Computed values

| Compound | Symmetry | Case | measured | Functional | V/N [Å³ per atom] |
|---|---|---|---|---|---|
| monoclinic W4S5Te3 | Cm | (100) in-plane biaxial strain of -1.2% | - | MACE-MPA-0+D3(BJ) (machine-learned potential) | 19.8 |
| tetragonal BST 50/50 | I4mm | under uniaxial strain of +1% in the [100] direction | - | rigid-ion Morse (force field) | 12.5 |
| ZrGeO4 | P4/nbm | - | ZrGeO4 (I41/a): volume = 10.41 Å³/atom (diffraction) | PBEsol | 10.3 |
| InGaAlAs3 | P3m1 | - | - | SevenNet-l3i5 (machine-learned potential) | 25.7 |
| wurtzite AlN | P63mc | +2% biaxial strain in the (0001) plane | unstrained AlN (P63mc): volume = 10.43 Å³/atom (diffraction) | SevenNet-0 (machine-learned potential) | 10.9 |
| monoclinic ScAlB2N4 | Pm | - | - | PET-OMat-S (machine-learned potential) | 9.8 |
| tetragonal FePt2Ni | P4/mmm | at 1.5 GPa | - | SevenNet-l3i5 (machine-learned potential) | 13.7 |
| orthorhombic SrTiO2Se | Pmm2 | at 7.5 GPa | - | LDA | 15.2 |
| monoclinic ZrSnSe4 | P2/m | - | - | optB88-vdW | 27.1 |
| orthorhombic In2GaP2As | Imm2 | - | - | PET-MAD-S 1.6 (machine-learned potential) | 24.7 |
| tetragonal tungstic oxide | P4/nmm | - | volume = 13.83 Å³/atom (diffraction) | AM05 | 13.9 |
| hexagonal TaNbC2 | P-6 | (0001) in-plane biaxial strain of +2.4% | - | PBEsol | 12.3 |
| L21 Ni2CuSn | - | - | volume = 13.05 Å³/atom (diffraction) | SevenNet-l3i5 (machine-learned potential) | 13.3 |
| hexagonal rhenium(VI) oxide | P6322 | - | ReO3 (Pm-3m): volume = 13.02 Å³/atom (diffraction) | r2SCAN | 11.3 |
| fcc ruthenium metal | - | - | Ru (P63/mmc): volume = 13.57 Å³/atom (diffraction) | PBE | 13.8 |
| trigonal PtMo3Se5Te3 | P3m1 | - | - | rev-vdW-DF2 | 22.3 |
| TaVCN | P3m1 | +3% biaxial strain in the (10-10) plane | - | PBE | 10.7 |
| tetragonal Ta3Mo3N4 | P4mm | under uniaxial strain of +0.5% in the [110] direction | - | PBE | 11.8 |
| monoclinic AuGaBr4 | C2/m | - | - | PET-OMat-S+D3(BJ) (machine-learned potential) | 28.8 |
| monoclinic Cd4Hg4S7Se | Pm | - | - | PBEsol | 25.6 |
| tetragonal Cd2SSe | P-4m2 | P-4m2 site ordering, fraction of unlike pairs = 67% | - | LDA | 25.9 |
| CsCl-type thallous iodide | Pm-3m | - | volume = 36.99 Å³/atom (diffraction) | TPSS | 37.8 |
| trigonal TiTaNb2N4 | P3m1 | - | - | PBEsol | 10.4 |
| monoclinic ZrV3Si4 | Pm | - | - | PBE | 14.4 |
| monoclinic HfTiSi2 | P21/m | - | - | SevenNet-l3i5 (machine-learned potential) | 16.2 |
| Cu3CrMn2O6 | C2/m | - | - | PBE+U | 11.9 |
| rhombohedral Sb2MnFeO6 | R3 | under uniaxial strain of +1% in the [0001] direction | - | PBEsol | 12.1 |
| monoclinic sodium hexafluoroscandate | P21/c | (001) in-plane biaxial strain of -2% | unstrained Na3ScF6 (P21/c): volume = 13.20 Å³/atom (diffraction) | PET-OMat-S (machine-learned potential) | 13.4 |
| cubic CuIn2 | Fm-3m | - | - | AM05 | 20.6 |
| tetragonal TiTaNbC3 | I4mm | - | - | r2SCAN | 10.9 |
| monoclinic Ti3CuAl2 | P2/m | - | - | LDA | 14.6 |
| monoclinic Sr2MnAl3O8 | P21 | - | - | PBE+U | 14.3 |